{"formula": "cubic perovskite BaRuO3", "sg": "Pm-3m", "xc": "r2SCAN meta-GGA", "remark": "doubtful", "volume [Å³ per atom]": 13, "experiment": "BaRuO3 (R-3m): volume = 13.78 Å³/atom (diffraction)"}